First-principles data

At the GGA-PBE level, Ca1 N2 Zn2 (P-3m1, no. 164) (remark: without LO-TO splitting) shows a top optical phonon of 441 cm⁻¹.

At the GFN1-xTB (tight binding) level, ordered AgCl0.5Br0.5 (Imma, no. 74) (+3.6% (001) biaxial strain, out-of-plane dimension fixed) shows an energy relative to the unstrained cell of 20.45 meV/atom and a mean in-plane stress, positive in tension of 3.548 GPa.

When Ge1 Mg1 O3 (C2/c) is measured, the volume is 10.88 Å³/atom (293 K, diffraction). According to MACE-MPA-0 (machine-learned potential), Ge1 Mg1 O3 (C2/m, no. 12) has a volume of 11 Å³ per atom.

At the SCAN level, CsKPtF6 (F-43m) shows an energy of formation of -2.4 eV per atom.

At the GGA-PBE level, SiC (P63/mmc) shows a density of states within about 0.2 eV of the Fermi level of 0.116 states/eV per atom.

At the r²SCAN level, As3 Ga2 In4 Sb3 (P3m1, no. 156) (remark: doubtful: the gap is so narrow that the bands may be crossed or inverted) shows a calculated smallest direct gap of 0.083 eV.

According to rVV10, WReS2Te2 (P3m1) has an energy of formation of -0.2 eV per atom.

According to GGA-PBEsol, a free-standing 2D crystal of ordered Hf0.5Zr0.5O2 has an ionization potential of 7.9 eV.

According to r²SCAN, Cr1 Fe1 O6 V1 (P4_2nm, no. 102) has a net moment of 0.3 μB per atom.

According to MACE-MPA-0 (machine-learned potential), Ge1 N4 Sn2 (Pm, no. 6) (remark: without LO-TO splitting) has a top optical phonon of 766 cm⁻¹.

According to GGA-PBEsol, anatase TiO2 (-3% equibiaxial strain in (100)) has a lowest optical phonon at the zone centre (negative if imaginary) of 61.71 cm⁻¹.

At the SevenNet-l3i5 (machine-learned potential) level, Cd7 S6 Se1 (R3m, no. 160) shows an energy of formation of -0.6 eV per atom.

At the GGA-PBEsol level, HfTiB4 (P6/mmm) (+1.2% uniaxial strain along [0001]) shows a volume of 9 Å³ per atom.

According to GGA-PBE, Al1 Cu3 In2 O6 (C2/m, no. 12) (uniaxial [001] strain of +1.5%) has a calculated band gap of 0.6 eV.

According to PBE+D3(BJ), ordered W0.25Mo0.75Se2 (P-6m2, no. 187) (remark: doubtful: the result may have an error that comes from the set-up or the analysis) has a mean electronic relative permittivity of 13.99.

According to GGA-PBE, La2 Mg17 (P6_3/mmc, no. 194) (-3% equibiaxial strain in (11-20)) has a strain normal to the (11-20) plane of 1.677 %.

At the GGA-PBE level, ε-Ti2N (P4_2/mnm, no. 136) shows a resistivity times mean free path, ρλ (along c) of 7.600 10⁻¹⁶ Ω m².

At the GGA-PBE level, Al4 B1 Ga1 N6 (P3m1, no. 156) shows a volume of 10 Å³ per atom.

At the GGA-PBEsol level, Sn2 W1 (P6_422, no. 181) shows a volume of 19 Å³ per atom.

At the PBE0 level, Mo2 S1 Se1 Te2 (P3m1, no. 156) (remark: doubtful) shows a calculated band gap of 1.1 eV.

As measured, Ag1 Bi1 S2 (alloy, Fm-3m) has a band gap of 0.98 eV (295 K, UV-Vis-NIR absorption). According to GGA-PBEsol, Ag1 Bi1 S2 (R-3m, no. 166) has a calculated band gap of 0.4 eV.

At the DFT-LDA level, C14 ZrMn2 (P63/mmc) (spins ferromagnetic) shows a density of states within about 0.4 eV of the Fermi level of 1.388 states/eV per atom and a largest spin moment on one atom of 0.000 μB.

At the PBE0@PBE level, Ba1 C2 Mg1 O6 (R-3c, no. 167) (at 16 GPa) shows a calculated smallest direct gap of 6.975 eV.

According to GFN1-xTB (tight binding), GaAl3P2As2 (Pm) (+0.8% uniaxial strain along [001]) has a volume of 22 Å³ per atom.

According to CHGNet 0.3.0 (machine-learned potential), L12 NbRu3 (-2.4% (001) biaxial strain, out-of-plane dimension fixed) has a lowest optical phonon at the zone centre (negative if imaginary) of 67.35 cm⁻¹.

Experimentally, GaSe0.5S0.5 (alloy, layered hexagonal, P63/mmc) has a highest zone-centre phonon of 340 cm⁻¹ (Raman spectroscopy). According to r²SCAN+rVV10, Ga2SeS (P-6m2) (remark: without LO-TO splitting) has a top optical phonon of 352 cm⁻¹.

According to GGA-PBE, F6 K1 Rb1 Zn2 (Fm-3m, no. 225) has a lowest optical phonon at the zone centre (negative if imaginary) of 74.45 cm⁻¹, a mean electronic relative permittivity of 2.423, a long-wavelength refractive index (mean over directions) of 1.557 and a birefringence (extraordinary less ordinary index) of 0.000.

At the MS2 level, a free-standing 2D crystal of Mo1 Se2 Te2 Zr1 shows a density of states within about 0.2 eV of the Fermi level of 0.483 states/eV per atom, a spin polarisation near the Fermi level of 6.81 % and a largest spin moment on one atom of 1.104 μB.

At the PET-OMat-S (machine-learned potential) level, Nb4AlN5 (C2/m) shows a volume of 11 Å³ per atom.

According to r²SCAN, Ge3 Ni1 Ru5 Si3 (Imm2, no. 44) (uniaxial [010] strain of +0.8%) has a density of states within about 0.4 eV of the Fermi level of 0.398 states/eV per atom, an energy relative to the unstrained cell of 0.405 meV/atom and a uniaxial stress, positive in tension of 1.390 GPa.

At the r²SCAN+rVV10 level, Pb2BiTaO6 (Pmm2) (remark: doubtful) shows a hole mass (harmonic mean over directions) of 1.361 m_e.

According to PBE+D3(BJ), ordered AlAs0.4Sb0.6 (I-4m2, no. 119) (+1% equibiaxial strain in (001)) has an energy relative to the unstrained cell of 1.500 meV/atom and a mean in-plane stress, positive in tension of 0.893 GPa.